Benchmark for 1T-ZrSe2

### Lattice constant a
| source | value | notes |
|---|---|---|
| expt. | 3.772 Å | C6 |
| rev-vdW-DF2 | 3.765 Å | calculated |
| DFT-LDA | 3.694 Å | calculated |
| GGA-PBE | 3.798 Å | calculated |
| LAK | 3.862 Å | calculated |
| GGA-PBEsol | 3.729 Å | calculated |
| BEEF-vdW | 3.814 Å | calculated |
| r²SCAN0 | 3.807 Å | calculated |
| HSE06 hybrid DFT | 3.79 Å | calculated |
| r²SCAN+D4 | 3.796 Å | calculated |
| optB86b-vdW | 3.762 Å | calculated |
| vdW-DF3-opt2 | 3.757 Å | calculated |
| PBE0 | 3.797 Å | calculated |
| r2SCAN meta-GGA | 3.808 Å | calculated |
| r²SCAN+D3(BJ) | 3.785 Å | calculated |

### Band gap
| source | value | notes |
|---|---|---|
| expt. | 1.18 eV | - |
| G0W0@r²SCAN, plus r²SCAN's shift by spin-orbit coupling, on the r²SCAN+rVV10 structure | 1.08 eV | calculated |
| r²SCAN0, on the r²SCAN+rVV10 structure | 1.84 eV | calculated |
| GGA-PBE | 0.41 eV | calculated |
| r2SCAN meta-GGA | 0.76 eV | calculated |
| G0W0@r²SCAN | 1.21 eV | calculated |
| GW (G0W0@PBE) | 0.87 eV | calculated |
| revPBE+D3 | 0.00 eV | calculated |
| GGA-PBEsol | 0.09 eV | calculated |
| GW (G0W0@r²SCAN) | 1.21 eV | calculated |
| PBEsol with ACBN0's U's | 0.55 eV | calculated |
| GW (G0W0@LDA) | 0.58 eV | calculated |
| DFT-LDA | 0.20 eV | calculated |
| rev-vdW-DF2 | 0.16 eV | calculated |
| PBE0 | 1.76 eV | calculated |

### Lattice constant c
| source | value | notes |
|---|---|---|
| expt. | 6.14 Å | CdI2 type |
| r²SCAN-L | 6.4 Å | calculated |
| vdW-DF2 | 6.436 Å | calculated |
| PBE0 | 6.786 Å | calculated |
| DFT-LDA | 5.954 Å | calculated |
| GGA-PBE | 6.883 Å | calculated |
| r2SCAN meta-GGA | 6.418 Å | calculated |
| r²SCAN0 | 6.421 Å | calculated |
| GGA-PBEsol | 6.136 Å | calculated |
| HSE06 hybrid DFT | 6.777 Å | calculated |
| HSEsol | 6.243 Å | calculated |
| revTPSS | 6.362 Å | calculated |
| r²SCAN+D3(BJ) | 6.169 Å | calculated |
| rVV10 | 6.19 Å | calculated |
| r²SCAN+D3 | 6.171 Å | calculated |

### Cohesive energy
| source | value | notes |
|---|---|---|
| expt. | 5.09 eV per atom | heats of formation |
| r²SCAN+rVV10 | 5.36 eV/atom | calculated |
| diffusion Monte Carlo on cohesion (with LDA's fixed nodes) | 5.28 eV/atom | calculated |
| r2SCAN meta-GGA | 5.16 eV/atom | calculated |
| AFQMC on cohesion (with the RPA's size correction) | 5.39 eV/atom | calculated |

### Density
| source | value | notes |
|---|---|---|
| expt. | 5.47 g/cm³ | - |
| expt. | 5.48 g/cm³ | hexagonal |
| r2SCAN meta-GGA | 5.13 g/cm³ | calculated |
| r²SCAN+D4 | 5.29 g/cm³ | calculated |
| rev-vdW-DF2 | 5.48 g/cm³ | calculated |
| r²SCAN+D3(BJ) | 5.404 g/cm³ | calculated |
| vdW-DF3-opt2 | 5.54 g/cm³ | calculated |
| r²SCAN+rVV10 | 5.38 g/cm³ | calculated |
| optB86b-vdW | 5.49 g/cm³ | calculated |

### Direct gap
| source | value | notes |
|---|---|---|
| expt. | 1.61 eV | smallest direct gap |
| CAM-B3LYP, on the r²SCAN+rVV10 structure | 4.32 eV | calculated |
| GGA-PBEsol | 1.01 eV | calculated |
| DFT-LDA | 0.97 eV | calculated |
| r²SCANh, on the r²SCAN+rVV10 structure | 1.87 eV | calculated |
| PBE0 | 2.51 eV | calculated |
| LAK, on the r²SCAN+rVV10 structure | 1.46 eV | calculated |
| r2SCAN meta-GGA | 1.43 eV | calculated |
| GW (G0W0@LDA) | 1.53 eV | calculated |
| revTPSS | 1.17 eV | calculated |
| GW (G0W0@PBE) | 1.84 eV | calculated |
| G0W0@r²SCAN, on the r²SCAN+rVV10 structure | 2.02 eV | calculated |
| HSE06 hybrid DFT | 1.80 eV | calculated |
| rVV10 | 0.96 eV | calculated |
| mBJ, on the r²SCAN+rVV10 structure | 1.38 eV | calculated |